According to HISS, Ba4GeP (space group P4/mmm) (+3.6% shear strain between [110] and [001]) has a wavenumber of the lowest-lying optical phonon at the Brillouin zone centre (negative if imaginary) of 33.98 cm⁻¹.
At the PET-MAD-S 1.6 (machine-learned potential) level, VPdAl2 (space group P4/mmm) shows a wavenumber of the lowest-lying optical phonon at the Brillouin zone centre (negative if imaginary) of 134.8 cm⁻¹.
According to r2SCAN, wolframite-type magnesium tungstate (space group P2/c) (under biaxial strain of -0.8% in the (001) plane) has a wavenumber of the lowest-lying optical phonon at the Brillouin zone centre (negative if imaginary) of 99.31 cm⁻¹, a relative permittivity ε_r (electronic contribution, averaged over directions) of 4.128 and a static refractive index n(0) averaged over directions of 2.032. Experiment gives unstrained MgWO4 (P2/c) a refractive index of 1.988 (at 633 nm, least principal value, prism coupler).
At the PBEsol level, tetragonal RbNiSe2 (space group I-4m2) shows a wavenumber of the lowest-lying optical phonon at the Brillouin zone centre (negative if imaginary) of 87.10 cm⁻¹.
According to PBEsol, wurtzite zinc selenide (space group P63mc) (under biaxial strain of -4.5% in the (10-10) plane, other dimensions fixed) has a wavenumber of the lowest-lying optical phonon at the Brillouin zone centre (negative if imaginary) of 37.79 cm⁻¹, a relative permittivity ε_r (electronic contribution, averaged over directions) of 7.116 and a static refractive index n(0) averaged over directions of 2.668. When unstrained ZnSe (F-43m) is measured, the electronic permittivity is 5.9 and the refractive index is 2.43 (below the gap).
At the MACE-MPA-0 (machine-learned potential) level, Mg2Hg2S3Se (space group R3m) shows a wavenumber of the lowest-lying optical phonon at the Brillouin zone centre (negative if imaginary) of 19.48 cm⁻¹.
According to PET-MAD-S 1.6 (machine-learned potential), monoclinic Tl2PdHgCl6 (space group C2/m) has a wavenumber of the lowest-lying optical phonon at the Brillouin zone centre (negative if imaginary) of 30.88 cm⁻¹.
At the HSE06+D3(BJ) level, monoclinic Ta2CdCl6 (space group C2/m) shows a wavenumber of the lowest-lying optical phonon at the Brillouin zone centre (negative if imaginary) of 10.95 cm⁻¹.
According to PET-MAD-S 1.6 (machine-learned potential), RuPSe (space group P21/c) (at 6 GPa) has a wavenumber of the lowest-lying optical phonon at the Brillouin zone centre (negative if imaginary) of 132.3 cm⁻¹.
According to PBEsol, rhombohedral KNa2As (space group R3m) has a wavenumber of the lowest-lying optical phonon at the Brillouin zone centre (negative if imaginary) of 72.30 cm⁻¹.
According to PBEsol, Ti10CdIn (space group C2/m) (-3% uniaxial strain along [100], other dimensions held) has a wavenumber of the lowest-lying optical phonon at the Brillouin zone centre (negative if imaginary) of 69.03 cm⁻¹.
At the PBEsol level, trigonal Zn8S3SeTe4 (space group P3m1) shows a wavenumber of the lowest-lying optical phonon at the Brillouin zone centre (negative if imaginary) of 22.96 cm⁻¹, an average κ_L at 300 K of 7.562 W m⁻¹ K⁻¹, a κ_ph(300 K) perpendicular to the c axis of 8.043 W m⁻¹ K⁻¹, a lattice thermal conductivity κ_L along c at 300 K of 6.598 W m⁻¹ K⁻¹ and a mean κ_lat of the monoisotopic crystal at T = 300 K of 7.824 W m⁻¹ K⁻¹.
According to PBEsol, monoclinic AuAg2 (space group C2/m) has a wavenumber of the lowest-lying optical phonon at the Brillouin zone centre (negative if imaginary) of 52.85 cm⁻¹.
According to r2SCAN+D3(BJ), Hg3As2I2 (space group C2/m) (at 2 GPa) has a wavenumber of the lowest-lying optical phonon at the Brillouin zone centre (negative if imaginary) of 28.30 cm⁻¹.
At the r2SCAN level, trigonal Ga2Al2N3P (space group P3m1) shows a wavenumber of the lowest-lying optical phonon at the Brillouin zone centre (negative if imaginary) of 78.61 cm⁻¹.
According to PBEsol, Ta4NiCo (space group I422) (+1.5% uniaxial strain along [001], other dimensions held) has a wavenumber of the lowest-lying optical phonon at the Brillouin zone centre (negative if imaginary) of 67.69 cm⁻¹.
At the r2SCAN level, tetragonal BeZn3Te4 (space group P-4m2) (under biaxial strain of -2.4% in the (100) plane) shows a wavenumber of the lowest-lying optical phonon at the Brillouin zone centre (negative if imaginary) of 49.91 cm⁻¹, a relative permittivity ε_r (electronic contribution, averaged over directions) of 7.612 and a static refractive index n(0) averaged over directions of 2.759.
At the MACE-MPA-0 (machine-learned potential) level, ScIr2Al3 (space group P6/mmm) shows a wavenumber of the lowest-lying optical phonon at the Brillouin zone centre (negative if imaginary) of -98.95 cm⁻¹.
At the SevenNet-l3i5 (machine-learned potential) level, BaSiF (space group R-3m) shows a wavenumber of the lowest-lying optical phonon at the Brillouin zone centre (negative if imaginary) of 51.30 cm⁻¹.
According to LDA, orthorhombic Se (selenium) (space group Cmme) has a wavenumber of the lowest-lying optical phonon at the Brillouin zone centre (negative if imaginary) of 47.85 cm⁻¹.
According to PBEsol, rhombohedral YTlS2 (space group R-3m) has a wavenumber of the lowest-lying optical phonon at the Brillouin zone centre (negative if imaginary) of 50.02 cm⁻¹, a relative permittivity ε_r (electronic contribution, averaged over directions) of 7.607, a static refractive index n(0) averaged over directions of 2.758 and an extraordinary minus ordinary refractive index of 0.135.
According to PET-MAD-S 1.6+D3(BJ) (machine-learned potential), monoclinic Mg2VN3 (space group C2/c) has a wavenumber of the lowest-lying optical phonon at the Brillouin zone centre (negative if imaginary) of -130.9 cm⁻¹.
According to HSE06, SrNiCl6 (space group R-3m) (remark: doubtful: it relaxed to a cell whose proportions differ from the given one's by over 8%) has a wavenumber of the lowest-lying optical phonon at the Brillouin zone centre (negative if imaginary) of -27.45 cm⁻¹.
According to r2SCAN, Rb2PtSe2 (space group Immm) (+2.4% biaxial strain in the (100) plane) has a wavenumber of the lowest-lying optical phonon at the Brillouin zone centre (negative if imaginary) of 48.12 cm⁻¹, a relative permittivity ε_r (electronic contribution, averaged over directions) of 5.231 and a static refractive index n(0) averaged over directions of 2.287.